| Compound | Symmetry | Method | Calculated band gap Eg [eV] | measured |
|---|---|---|---|---|
| C10H17Cl3CuN4O | P-1 | HSE06 hybrid DFT | 3.2 | - |
| ordered Ba0.25Sr0.75O | Cmmm | HSE06 hybrid DFT | 4.2 | - |
| rock-salt tin(II) sulfide | Fm-3m | HSE06 hybrid DFT | 0.0 | SnS (alpha-SnS, orthorhombic Pnma): band gap = 1.05 eV |
| Yb3SiO | Pnma | r2SCAN meta-GGA | 0.0 | - |
| MoSI | F-43m | HSE06 hybrid DFT | 1.7 | - |
| C4H10N4Na2O7 | P-1 | HSE06 hybrid DFT | 4.3 | - |
| GaPSe4 | P-42c | HSE06 hybrid DFT | 2.3 | - |
| HfZn5 | Cmmm | r2SCAN meta-GGA | 0.0 | - |
| Mg3Ag3Ga8 | Immm | r2SCAN meta-GGA | 0.0 | - |
| Cu2Al | I4/mmm | r2SCAN meta-GGA | 0.0 | - |
| Y4Ag2ZnAl | R-3m | r2SCAN meta-GGA | 0.0 | - |
| Na2AgPbCl8 | P-1 | r2SCAN+rVV10 | 0.7 | - |
| Sr3SnBr8 | C222 | HSE06 hybrid DFT | 4.2 | - |
| Li3NpAs2 | P-3m1 | HSE06 hybrid DFT | 0.0 | - |
| Rb2TcClF5 | I4mm | HSE06 hybrid DFT | 4.2 | - |
| Cs2HgGeS4 | C2 | HSE06 hybrid DFT | 3.1 | - |
| Y6PtP2Se3 | C2/m | r2SCAN meta-GGA | 0.0 | - |
| C6H4BrNO2 | P21/c | HSE06 hybrid DFT | 4.3 | - |
| Sc3AlO | P63/mmc | r2SCAN meta-GGA | 0.0 | - |
| Ca5Ag | C2/m | r2SCAN meta-GGA | 0.0 | - |
| KBeAs | P-6m2 | HSE06 hybrid DFT | 1.7 | - |
| Rb2Sn3Br8 | C2/m | HSE06 hybrid DFT | 3.3 | - |
| Rb6CuF12 | R-3 | HSE06 hybrid DFT | 3.0 | - |
| RbCd2ScBr8 | C2/m | r2SCAN+rVV10 | 2.7 | - |
| CuSnSbS4 | Imma | HSE06 hybrid DFT | 0.0 | - |
| Ba2SnTeSe5 | Cmc21 | HSE06 hybrid DFT | 0.0 | - |
| SrY3 | P-6m2 | r2SCAN meta-GGA | 0.0 | - |
| SnC5ONH4SCl | P-1 | HSE06 hybrid DFT | 3.3 | - |
| EuPt2As2 | P4/nmm | HSE06 hybrid DFT | 0.0 | - |
| KTaSiO5 | C2/c | HSE06 hybrid DFT | 5.1 | - |
| K3LiPu2O9 | P-3m1 | r2SCAN meta-GGA | 1.6 | - |
| C24H20N4O4 | P-1 | r2SCAN+rVV10 | 2.4 | - |